GaAl3N4 (#6), Pm order with 33% unlike pairs / mBJ / computed band gap 4.38 eV [experimental value: GaAl3N4 (alloy, P63mc): band gap 5.2 eV (film, doped, 295 K, photoluminescence)]